Simulation summary

DFT (PBE) run on InGa2P3 [C2221], on the lattice of InGa2As3 finished: computed smallest direct gap = 0.563 eV
DFT (PBE) run on Rb2TeCl3I3 [R3m] (remark: doubtful: it includes the strain energy of another functional's geometry) finished: formation energy = -1.32 eV/atom
revPBE run on Y2MnSe4 [Fd-3m] finished: net magnetic moment = 0.71 μB/atom
MACE-MPA-0+D3(BJ) (machine-learned potential) run on ordered Ga0.375Al0.625As [P3m1], P3m1 order with 38% unlike pairs finished: volume = 22.9 Å³/atom
DFT (PBEsol) run on sodium iodide (NaI) [Fm-3m], +1.6% biaxial strain in the (110) plane finished: computed band gap = 3.49 eV; vs experimental value: unstrained NaI (Fm-3m): band gap = 5.86 eV
SevenNet-l3i5 (machine-learned potential) run on MgCdZnS3 [P3m1] finished: formation energy = -0.94 eV/atom
DFT (PBEsol) run on In4Se [P-42_1c] finished: density = 7.019 g/cm³, mean distance to the nearest neighbour = 2.985 Å, lattice constant a = 6.381 Å, lattice constant c = 6.254 Å, mean distance from the Se site to its 8 nearest neighbours = 3.016 Å
DFT (PBE) run on Ag2In [P6_3/mmc], at 2.5 GPa finished: volume = 19.2 Å³/atom
PET-OMat-S (machine-learned potential) run on TiNb7N8 [P2/m] finished: volume = 10.9 Å³/atom
GW (G0W0 from PBE) run on hexagonal lithium antimonide [P6_3/mmc] finished: computed smallest direct gap = 2.523 eV; vs experimental value: Li3Sb (Fm-3m): smallest direct gap = 3.1 eV (film, optical)
DFT (PBEsol) run on HfTiSiGe [Pmmm] finished: formation energy = -0.53 eV/atom
r2SCAN+D3(BJ) run on BiScAl2O6 [P21/c] finished: computed smallest direct gap = 2.226 eV
DFT (PBEsol) run on layered perovskite potassium tetrafluoronickelate finished: largest spin moment on one atom = 1.537 μB; vs experimental value: ordered moment = 2 μB (K2NiF4 type, for Ni)
revTPSS run on CsCl-type ZrRh finished: volume = 17.4 Å³/atom; vs experimental value: volume = 17.89 Å³/atom (diffraction)
SevenNet-0 (machine-learned potential) run on ZrTaSi4 [Amm2] finished: shear modulus (Hill average) = 55.65 GPa, Young's modulus (Hill average) = 148.6 GPa
HSE06@PBE run on theta-aluminium oxide, +1% uniaxial strain along [001] finished: computed band gap = 6.43 eV; vs experimental value: unstrained Al2O3 (θ, C2/m): band gap = 7.4 eV
DFT (PBE) run on ZnCdC2O6 [R-3] finished: hole mass (harmonic mean over directions) = 1.808 m_e
DFT (r2SCAN) run on ordered In0.5Al0.5Sb [P-4m2], -2.25% biaxial strain in the (001) plane finished: volume = 31.5 Å³/atom
DFT (PBEsol) run on TaMoB4 [Pmmm] finished: formation energy = -0.53 eV/atom
revPBE run on Sc2InGaO6 [R3], -1% uniaxial strain along [0001] finished: computed band gap = 3.44 eV
DFT (PBE) run on IrRuGe2 [Pmc2_1] finished: density = 11.96 g/cm³, mean distance to the nearest neighbour = 2.500 Å, lattice constant a = 3.096 Å, lattice constant b = 6.610 Å, lattice constant c = 5.948 Å, mean distance from the Ru site to its 10 nearest neighbours = 2.737 Å
r2SCAN+rVV10 run on Cr2OSI2 [Pmm2], at 2 GPa finished: net magnetic moment = 1.00 μB/atom
DFT (PBEsol) run on Li8SnO6 [R-3] finished: density = 3.418 g/cm³, mean distance to the nearest neighbour = 1.923 Å, lattice constant a = 5.457 Å, lattice constant c = 15.28 Å, mean distance from the Sn site to its 6 nearest neighbours = 2.101 Å; vs experimental value: a = 5.46, c = 15.28 Å (X-ray diffraction)
DFT (r2SCAN) run on TaVN2 [Cm] finished: density = 9.167 g/cm³, mean distance to the nearest neighbour = 1.916 Å, lattice constant a = 12.55 Å, lattice constant b = 3.096 Å, lattice constant c = 5.306 Å, β of the conventional cell = 114.0 °